First-principles data

formula, symmetry, system, theory, remark, result, observed
FePtSb, P-62m, at 6 GPa, PBE, -, cell parameter along the c axis 2.973 Å; calculated density 12.69 g/cc; avg. NN distance rNN 2.667 Å; shortest Sb–X distance (X in the first shell) 2.621 Å; maximum distance from Sb to its first-shell neighbors 2.973 Å; change in cell volume -4.788 %, -
CaB2PtO6, R-3, +1% biaxial strain in the (10-10) plane, PBE, -, cell parameter along the c axis 16.38 Å; calculated density 5.272 g/cc; avg. NN distance rNN 1.553 Å; shortest Ca–X distance (X in the first shell) 2.393 Å; maximum distance from Ca to its first-shell neighbors 2.406 Å; out-of-plane strain ε⊥ for the (10-10) orientation -0.764 %, -
TaNbC2, P-6m2, +2% uniaxial strain along [11-20], PBE, -, cell parameter along the c axis 4.433 Å; calculated density 9.361 g/cc; avg. NN distance rNN 2.142 Å; shortest Nb–X distance (X in the first shell) 2.143 Å; maximum distance from Nb to its first-shell neighbors 2.216 Å; mean ε_trans -0.953 %, -
Ga2TeSe, P-6m2, +1% uniaxial strain along [11-20], PBE+D3(BJ), -, cell parameter along the c axis 16.23 Å; calculated density 5.246 g/cc; avg. NN distance rNN 2.512 Å; shortest Se–X distance (X in the first shell) 2.523 Å; maximum distance from Se to its first-shell neighbors 2.533 Å; mean ε_trans -0.216 %, -
CdAl4, R-3m, +1% uniaxial strain along [11-20], PBEsol, -, cell parameter along the c axis 36.01 Å; calculated density 4.208 g/cc; avg. NN distance rNN 2.835 Å; shortest Al–X distance (X in the first shell) 2.812 Å; maximum distance from Al to its first-shell neighbors 3.077 Å; mean ε_trans -0.476 %, -
33R-silicon carbide, -, +0.5% uniaxial strain along [1-100], PBE, -, cell parameter along the c axis 83.50 Å; calculated density 3.160 g/cc; avg. NN distance rNN 1.897 Å; shortest C–X distance (X in the first shell) 1.896 Å; maximum distance from C to its first-shell neighbors 1.904 Å; mean ε_trans -0.070 %, "unstrained SiC (33R, R3m): a = 3.08, c = 83.1 Å; unstrained SiC (hexagonal, P63mc): density 3.16 g/cm³"
lead zirconate (PbZrO3), P4mm, +2.4% biaxial strain in the (100) plane, PBEsol, -, cell parameter along the c axis 4.353 Å; calculated density 7.782 g/cc; avg. NN distance rNN 2.123 Å; shortest Zr–X distance (X in the first shell) 1.951 Å; maximum distance from Zr to its first-shell neighbors 2.402 Å; out-of-plane strain ε⊥ for the (100) orientation -1.615 %, unstrained PbZrO3 (Pbam): density 8.3 g/cm³
kesterite-type CZTSe, -, -2% uniaxial strain along [110], PBEsol, -, cell parameter along the c axis 11.47 Å; calculated density 5.773 g/cc; avg. NN distance rNN 2.414 Å; shortest Sn–X distance (X in the first shell) 2.582 Å; maximum distance from Sn to its first-shell neighbors 2.591 Å; mean ε_trans 0.644 %, "unstrained Cu2ZnSnSe4 (I-4): a = 5.688, c = 11.338 Å (XRD), density 5.67 g/cm³"
Cr2FeCoO6, R3, -0.5% biaxial strain in the (11-20) plane, PBEsol, -, cell parameter along the c axis 13.39 Å; calculated density 5.637 g/cc; avg. NN distance rNN 1.913 Å; shortest Co–X distance (X in the first shell) 1.934 Å; maximum distance from Co to its first-shell neighbors 1.985 Å; out-of-plane strain ε⊥ for the (11-20) orientation 0.472 %, -
Na4CdTl3, P-4m2, -2% biaxial strain in the (100) plane, PBE, -, cell parameter along the c axis 7.517 Å; calculated density 6.391 g/cc; avg. NN distance rNN 3.208 Å; shortest Cd–X distance (X in the first shell) 3.183 Å; maximum distance from Cd to its first-shell neighbors 3.277 Å; out-of-plane strain ε⊥ for the (100) orientation 1.117 %, -
Pt6Au5Zn, P-6m2, +1.6% biaxial strain in the (10-10) plane, PBEsol, -, cell parameter along the c axis 28.47 Å; calculated density 19.25 g/cc; avg. NN distance rNN 2.731 Å; shortest Pt–X distance (X in the first shell) 2.624 Å; maximum distance from Pt to its first-shell neighbors 2.951 Å; out-of-plane strain ε⊥ for the (10-10) orientation -1.430 %, -
ordered Mg0.4Zn0.6O, R3m, -2.25% biaxial strain in the (11-20) plane, PBEsol, -, cell parameter along the c axis 38.53 Å; calculated density 4.653 g/cc; avg. NN distance rNN 1.956 Å; shortest Zn–X distance (X in the first shell) 1.958 Å; maximum distance from Zn to its first-shell neighbors 1.968 Å; out-of-plane strain ε⊥ for the (11-20) orientation 2.189 %, -
rhombohedral vanadium sesquioxide, -, -1% uniaxial strain along [1-100], PBE, -, cell parameter along the c axis 14.21 Å; calculated density 5.070 g/cc; avg. NN distance rNN 1.968 Å; shortest O–X distance (X in the first shell) 1.967 Å; maximum distance from O to its first-shell neighbors 2.049 Å; mean ε_trans 0.321 %, "unstrained V2O3 (R-3c): density 4.87 g/cm³ (293 K); unstrained V2O3 (corundum, R-3c): a = 4.952, c = 14.005 Å (298 K)"
platinum ditelluride (PtTe2), P-3m1, -1.5% biaxial strain in the (10-10) plane, PBE, -, cell parameter along the c axis 5.302 Å; calculated density 9.813 g/cc; avg. NN distance rNN 2.714 Å; shortest Pt–X distance (X in the first shell) 2.714 Å; maximum distance from Pt to its first-shell neighbors 2.730 Å; out-of-plane strain ε⊥ for the (10-10) orientation 0.898 %, "unstrained PtTe2 (moncheite, P-3m1): density 10.16 g/cm³; unstrained PtTe2 (P-3m1): a = 4.026, c = 5.221 Å (diffraction)"
TiNaTeSe, R3m, at 8 GPa, PBEsol, doubtful, cell parameter along the c axis 21.38 Å, -
LaNaTa2O7, I-4m2, -, PBEsol, doubtful, cell parameter along the c axis 21.36 Å, -